Compound  Space group  System  Functional  Remark  Result  expt.
ordered AlIn₀.₅Ga₀.₅O₃(101̄0)  P3̄m1, trigonal  film thickness 5.4 Å  HSE06@PBE  -  calculated Eg (direct) 3.443 eV  -
zincblende aluminium phosphide(110)  -  film thickness 9.7 Å  HSE06@PBE  -  E_vac − E_VBM 6.19 eV  -
zinc silicon nitride(112̄0)  P3m1, trigonal  film thickness 9.2 Å  LDA  -  E_vac − E_VBM 5.47 eV  -
CoNiSi₄(101)  P4/mmm, tetragonal  film thickness 9.3 Å  PBE  -  N(E) within ~0.2 eV of EF 0.232 states/eV per atom  -
SrCaScRuO₆  R3, rhombohedral  -  PBE  -  theoretical density 4.845 g/cm3; average nearest-neighbor distance 2.074 Å; average distance between Sr and its 12 nearest neighbours 2.838 Å; average distance between Ca and its 12 nearest neighbours 2.831 Å  -
ordered NiS₀.₅Te₀.₅  R3m, rhombohedral  two-dimensional structure, 1 layer thick  MACE-MPA-0 (machine-learned potential)  doubtful: it includes the strain energy of another functional's geometry  formation energy from the elements -0.12 eV/atom  -
α-NaVO3  C2/c  (001) surface, 5.5 Å film  PBE  -  CBM depth below vacuum 3.81 eV  -
arsenic(III) sulfide  -  two-dimensional structure  PBE  -  E_vac − E_VBM 5.99 eV  -
Fe3Co2Ni7  P2/m  -  PBEsol  -  formation energy from the elements -0.07 eV/atom  -
CaHg  Cmmm, orthorhombic  neutral mercury vacancy defect (VHg), in-plane strain: +1% biaxial, plane: (110), cell size: 32 atoms, μ_Hg at the Hg-rich limit  PBEsol  -  energy of formation 1.42 eV  -
Ga₂AlSb₃  Imm2, orthorhombic  -  PBEsol  -  lattice parameter a 4.342 Å; b-axis lattice constant 13.01 Å; length of lattice vector c 6.122 Å; theoretical density 5.106 g/cm3; average nearest-neighbor distance 2.650 Å; smallest interatomic separation 2.646 Å  -
θ-Al2Cu  I4/mcm  -  EAM (force field)  -  cell volume per atom 14.7 Å^3/atom  volume = 14.96 Å³/atom (diffraction)
ordered CdS₀.₇₅Se₀.₂₅  P3m1, trigonal  gold replacing cadmium (AuCd) (site 4 of 4), 25% Au-doped  PW91  doubtful  M_tot per cell 0.093 μ_B; largest local spin magnetic moment μ_spin 0.033 μ_B  -
ordered Zr₀.₂₅Ti₀.₇₅N  Pm3̄m, cubic  neutral zirconium vacancy defect (VZr), 32-atom cell, μi = μi(pure element)  PBEsol  -  energy of formation 4.02 eV  -
SrPbGe₂O₆  P4/mmm, tetragonal  -  PBEsol  doubtful: the average over energy may be far from the value at the Fermi level itself, and can even change the other way  N(E) within ~0.4 eV of EF 0.018 states/eV per atom  -
CsCl-type rubidium bromide(110)  -  film thickness 14.4 Å  PBE0@PBE  -  CBM depth below vacuum 0.90 eV  -
ordered LiZnAs₀.₇₅P₀.₂₅  P4̄3m, cubic  -  PET-OMAD-S (machine-learned potential)  -  vt (polycrystal) 3.103 km s⁻¹; θD from the mean sound velocity 401.1 K  -
rocksalt silver(I) bromide(001)  -  film thickness 14.6 Å  PBE+D3(BJ)  -  CBM depth below vacuum 4.54 eV  AgBr (Fm-3m): electron affinity = 3.5 eV (p-type)
c-silicon(111)  -  H-passivated thin film, t = 12.6 Å  r²SCAN  -  E_vac − E_VBM 4.93 eV  -
B₃PN₂  Cmc2₁, orthorhombic  -  PBEsol  doubtful: it includes the strain energy of another functional's geometry  alloy formation enthalpy from the P63mc parent compounds BN and BP 381.7 meV per atom  -
NbSiAs  P4/nmm  (100) surface, 10.4 Å film  PBEsol  -  surface energy 2.09 J/m2  -
beta-PbO  Pbcm  sheet, 3 layers  LDA  -  hole conductivity effective mass (directional harmonic mean) 2.523 m_0  -
CaC2-II  C2/c  N substituting for C, 1 in 16  RPBE  -  calculated maximum gap around the Fermi energy 1.741 eV; calculated highest occupied to lowest unoccupied eigenvalue gap 0.000 eV  -
Ge  I41/amd  neutral O interstitial, under +0.5% of biaxial strain in the (001) plane, 32-atom cell, from the pure elements  LDA  doubtful: it includes the strain energy of another functional's geometry  energy of formation -1.66 eV  -
ordered In₀.₁₂₅Ga₀.₁₂₅Sc₀.₇₅N  Fmm2, orthorhombic  -  LDA  doubtful: it includes the strain energy of another functional's geometry  alloy formation enthalpy from the Pmm2 parent compounds GaSc₃N₄ and InSc₃N₄ -3.302 meV per atom  -
α-chromium(III) oxide  -  -  PBE+U  -  largest local spin magnetic moment μ_spin 2.880 μ_B  ordered moment = 2.76 μB (corundum, for Cr, extrapolated to 0 K)
SnSiGe2  P63mc  (10-10) surface, 10.7 Å film, hydrogen-capped  PBE  -  CBM depth below vacuum 3.92 eV  -
Ge2BiSbTe4Se  Cm  -  MACE-MPA-0 (machine-learned potential)  -  ω_max(Γ) of the simulation cell 158.4 cm-1  -
Sn2Si3Ge5  I-4m2  Al substituting for Si (site 1 of 2), 1 in 9  PBEsol  -  lattice parameter a 4.079 Å; length of lattice vector c 29.11 Å; average of the 4 shortest interatomic distances from the doping site 2.484 Å; change in cell volume per atom 0.702 %  -
CoNiAl2  Imm2  neutral Co vacancy (site 3 of 3), 24-atom cell, from the pure elements  LAK  doubtful: it includes the strain energy of another functional's geometry  energy of formation 1.13 eV  -
PrHg₂(112̄0)  P6/mmm, hexagonal  film thickness 5.1 Å  r²SCAN  not the ground state; doubtful: it includes the strain energy of another functional's geometry  surface energy 0.83 J/m2  -
VCr₃B₃C  Amm2, orthorhombic  -  PBEsol  -  cell volume per atom 8.2 Å^3/atom  -